Simulation summary

Formula & Symmetry & Theory & Remark & Result & lab value \\
\hline
hexagonal CdS(11$\bar{2}$0)/trigonal SiO$_{2}$(01$\bar{1}$1) junction & - & r2SCAN+rVV10 & - & shortest distance across 2.08 Å & - \\
hexagonal Pd$_{2}$Si(10$\bar{1}$0)/c-BN(110) interface & - & r2SCAN+rVV10 with HSE06 band edges & this method failed a lab check: a barrier's change between two metals on one substrate & electron barrier 3.31 eV; hole barrier 2.48 eV & - \\
tetragonal Mo$_{2}$B(001)/cubic Si(110) interface, fit 2 & - & r2SCAN+rVV10 with HSE06 band edges & this method failed a lab check: a barrier's change between two metals on one substrate & electron barrier 0.691 eV; hole barrier 0.424 eV & - \\
F-43m BeTe(110) on Fd-3m Si(110) & - & r2SCAN+rVV10 with HSE06 band edges & - & valence offset (film less substrate) -0.332 eV; conduction offset (film less substrate) 0.936 eV & - \\
Fm-3m Ir(111) on Fm-3m NbC(100) & - & r2SCAN+rVV10 & - & work of separation 3.24 J/m²; shortest distance across 2.10 Å; contact potential 2.00 eV & - \\
ZrS$_{2}$ monolayer on a TiS$_{2}$ electrode & - & r2SCAN+rVV10 with HSE06 band edges & this method failed a lab check: a barrier's change between two contacts, against spectra & electron barrier 0.863 eV; hole barrier 1.12 eV & - \\
P63/mmc Sr(0001) on Fm-3m Co(111) & - & r2SCAN+rVV10 & - & work of separation 2.36 J/m²; shortest distance across 2.95 Å; contact potential -2.40 eV & - \\
tetragonal ZrAl$_{3}$ & P4/mmm, #123 & r²SCAN & - & volume 17.3 Å³/atom & ZrAl3 (I4/mmm): volume 17.26 Å³/atom (diffraction) \\